Simulation summary

compound	space group	case	lab value	functional	result
orthorhombic SrSnO3	No. 62	Y-on-Sr substitution, 1 in 8	undoped SrSnO3 (orthorhombic, Pnma): optical gap 3.88 eV (powder, UV-Vis reflectance)	BLYP	calculated widest gap near the Fermi level 1.867 eV; calculated gap between filled and empty levels 0.000 eV
Rb2In2As2O	No. 12	N-on-O substitution, 1 in 4	-	DD-r2SCANH	calculated widest gap near the Fermi level 1.353 eV; calculated gap between filled and empty levels 1.353 eV; net spin moment of the cell 1 μB; largest spin moment on one atom 0.577 μB
Sc7InN8	Pmmm	-	-	RS-DDH	calculated widest gap near the Fermi level 1.079 eV; calculated gap between filled and empty levels 1.079 eV
YLuSc2O6	No. 146	neutral missing Lu atom, 40-atom cell	-	r2SCAN+D3(BJ)	calculated widest gap near the Fermi level 4.237 eV; calculated gap between filled and empty levels 0.558 eV
W3MoS5Te3	No. 8	-	-	TASK	calculated widest gap near the Fermi level 0.863 eV; calculated gap between filled and empty levels 0.863 eV
Cu2BiInSe4	I-42m	-	-	PBEsol+D3(BJ)	calculated widest gap near the Fermi level 0.606 eV; calculated gap between filled and empty levels 0.606 eV
HgZn3S4	No. 6	Te-on-S substitution (site 5 of 8), 1 in 16	-	HSEsol	calculated widest gap near the Fermi level 1.702 eV; calculated gap between filled and empty levels 1.702 eV
GeSe2	I-42d	neutral Se vacancy, 30-atom cell	undoped GeSe2 (amorphous, glass): optical gap 2.24 eV (approximate)	hybrid DFT (HSE06)	calculated widest gap near the Fermi level 2.029 eV; calculated gap between filled and empty levels 2.029 eV
BeCd3S4	No. 121	Br-on-S substitution, 5% Br	-	hybrid DFT (HSE06)	calculated widest gap near the Fermi level 2.541 eV; calculated gap between filled and empty levels 0.000 eV
K2NaTa3O9	No. 164	-	-	hybrid DFT (HSE06)	calculated widest gap near the Fermi level 3.619 eV; calculated gap between filled and empty levels 3.619 eV
Sb4O5Cl2	No. 14	Br-on-Cl substitution, 1 in 8	undoped Sb4O5Cl2 (P21/c): band gap 3.4 eV (powder, UV-vis absorption edge)	hybrid DFT (HSE06)	calculated widest gap near the Fermi level 3.686 eV; calculated gap between filled and empty levels 3.686 eV
Mg2Cd3Te5	Cm	In substituting for Cd (site 1 of 3), 1 in 9	Cd0.6Mg0.4Te (alloy, F-43m): band gap 2.35 eV (film, 5 K)	hybrid DFT (HSE06)	calculated widest gap near the Fermi level 1.729 eV; calculated gap between filled and empty levels 0.000 eV